First-principles data

Compound	Space group	Method	Average volume per atom [Å³ per atom]	measured
Ca2O6ReTc	P-1	DFT (r2SCAN)	11.6	-
AuCsSe	Cmcm	DFT (r2SCAN)	36.8	volume = 35.34 Å³/atom (diffraction)
Cs2F6Mn	Fm-3m	DFT (r2SCAN)	19.9	-
Li5N3Zr	R3m	DFT (r2SCAN)	9.4	-